According to GW (G₀W₀@r2SCAN), AlInPSb [#9] has a calculated lowest direct band-gap energy E_dir of 1.686 eV.

According to HSE06, the (110) facet of ReEuBa2O6 [#225] (6.0 Å film) (remark: not the ground state) has a magnetic moment of 0.80 Bohr magnetons per atom.

According to PBEsol, alpha-caesium tetraiodocadmate [#11] has a lattice parameter a of 7.872 Å, a unit-cell parameter b of 8.287 Å and a lattice parameter c of 10.84 Å. As measured, it has a = 7.827, b = 8.397, c = 11.05 Å (diffraction, on the paper's own axes).

At the HSE06 level, a neutral Zr vacancy in Hf2Zr2Co2In5 [P2/m] (33-atom cell, from the pure elements) (remark: doubtful: it includes the strain energy of another functional's geometry) shows a formation energy of 2.84 eV.